DFT results

CaHgSn (No. 186) by DFT-r2SCAN -> volume 26 A^3/atom
BiCH₃Cl₂ (No. 8) by optB86b-vdW -> volume 19 A^3/atom
ScTiMo2C4 (P-3m1) by DFT-r2SCAN -> volume 11 A^3/atom
Lu₂Pd₂Pb (No. 65) by r2SCAN+rVV10 -> volume 21 A^3/atom; vs experimental value: Lu2Pd2Pb (P4/mbm): volume = 21.07 Å³/atom (diffraction)
CaPdAlSi (No. 63) by DFT-PBEsol -> volume 19 A^3/atom
AgRhF₄ (No. 10) by DFT-r2SCAN -> volume 14 A^3/atom
Na₃AlH₆ (sodium aluminum hexahydride) (No. 148) by DFT-PBEsol -> volume 11 A^3/atom; vs experimental value: Na3AlH6 (P21/c): volume = 10.59 Å³/atom (diffraction)
Cu2P2SeS (Cc) by DFT-r2SCAN -> volume 18 A^3/atom